According to DFT-r2SCAN, InGa6P4Sb3 (space group Cm, No. 8) has an enthalpy of formation of -0.32 eV/atom.
At the DFT-HSE06 level, Zr2WRh (space group P4/mmm, No. 123) shows an enthalpy of formation of -0.43 eV/atom.
At the DFT-r2SCAN level, Sr2AuSb (space group Fm-3m, No. 225) shows an enthalpy of formation of -1.07 eV/atom.
According to DFT-HSE06, Mn2Fe2PdNi (space group P2/m, No. 10) has an enthalpy of formation of -0.11 eV/atom.
At the LAK level, Cs2SnSb2 (space group Ibam, No. 72) (remark: doubtful: it includes the strain energy of another functional's geometry) shows an enthalpy of formation of -0.48 eV/atom.
According to DFT-r2SCAN, gamma′-TaCo3 has an enthalpy of formation of -0.08 eV/atom.
According to DFT (LDA), BaO (space group F-43m) has an enthalpy of formation of -2.75 eV/atom. Measurements on BaO (Fm-3m) find a formation enthalpy of -553.5 kJ/mol.
According to DFT-HSE06, Sr2CdO3 (space group Immm, No. 71) (remark: doubtful: it includes the strain energy of another functional's geometry) has an enthalpy of formation of -2.07 eV/atom.
At the PET-OMat-S (machine-learned potential) level, In4AlP4Bi (space group Imm2, No. 44) shows an enthalpy of formation of -0.20 eV/atom.
According to r2SCAN+rVV10, Ca2Ni3As (space group R-3m, No. 166) has an enthalpy of formation of -0.39 eV/atom.
At the DFT-r2SCAN level, YTi2Mn3 (space group P4/mmm, No. 123) (remark: doubtful) shows an enthalpy of formation of -0.08 eV/atom.
At the SOGGA level, Sb3GaS4Te2 (space group Cm, No. 8) shows an enthalpy of formation of -0.09 eV/atom.
At the DFT-PBEsol level, BeCd2ZnSe4 (space group R3m, No. 160) shows an enthalpy of formation of -0.57 eV/atom.
At the PET-OMAD-S (machine-learned potential) level, W3Mo5 (space group Im-3m) shows an enthalpy of formation of 0.00 eV/atom.
According to BEEF-vdW, YAu2 (space group I4/mmm, No. 139) has an enthalpy of formation of -0.84 eV/atom. In experiments on it, the formation enthalpy is -253.8 kJ/mol (high-temperature direct synthesis calorimetry).
According to RPA@r2SCAN, TaAu (space group P4/nmm, No. 129) has an enthalpy of formation of -0.07 eV/atom.
According to DFT-r2SCAN, RbRhO2 (space group R-3m) has an enthalpy of formation of -1.22 eV/atom.
At the r2SCAN+D3(BJ) level, MoTaS2Se2 (space group P-6m2, No. 187) shows an enthalpy of formation of -1.02 eV/atom.
At the DFT-r2SCAN level, LaRh2GaGe (space group I4mm, No. 107) shows an enthalpy of formation of -0.95 eV/atom.
At the DFT-r2SCAN level, FrNa2AsSe4 (space group I-42m, No. 121) shows an enthalpy of formation of -0.87 eV/atom.
At the DFT-HSE06 level, RhPtSi (space group F-43m, No. 216) shows an enthalpy of formation of -1.00 eV/atom.
According to SevenNet-0 (machine-learned potential), CdHgIn2F10 (space group P-1, No. 2) has an enthalpy of formation of -2.13 eV/atom.
At the DFT-PBEsol level, Cd6SSe5 (space group P3m1, No. 156) shows an enthalpy of formation of -0.58 eV/atom.
At the r2SCAN+rVV10 level, In4PAs2Sb (space group I-4, No. 82) shows an enthalpy of formation of -0.30 eV/atom.